First-principles data

Within rev-vdW-DF2, hexagonal GST-147 [P3̄m1] (+3% equibiaxial strain in (0001), other strain components zero) is found to have a nearest-neighbor distance averaged over all atoms of 3.075 Å, a minimum first-shell distance around Sb of 3.060 Å and a d_max from Sb to its first coordination shell of 3.239 Å. Within r2SCAN+SOC, trigonal SnGe [P3m1] ([0001] axis strained uniaxially by -3.6%) is found to have a theoretical bandgap energy of 0.0 eV. Within GGA-PBE, trigonal MoRu₃ [P3m1] is found to have a DOS near EF (about ±0.4 eV) of 0.942 states/eV per atom. monoclinic hafnium germanate (HfGeO₄) [P2₁/c] was studied in GGA-PBE, where its cell volume per atom equals 11 Å³/atom. Measurements on HfGeO4 (I41/a) find a volume of 10.34 Å³/atom (diffraction). tetragonal Fe₂CoNi [P4/mmm] (-0.75% (001) biaxial strain) was studied in GGA-PBE, where its relative change in the (001) interplanar spacing equals 1.441 %. Within PET-MAD-S 1.6+D3(BJ) (machine-learned potential), trigonal HfSn₃S₇Se [P3m1] is found to have a bulk modulus B of 37 GPa. Within GGA-PBE, Co3Ni3Sn4TeS3 [Cm] is found to have a cell volume per atom of 17 Å³/atom. Within vdW-DF-C09, trigonal W₂Ta₂Se₇Te [P3m1] is found to have a theoretical bandgap energy of 0.0 eV.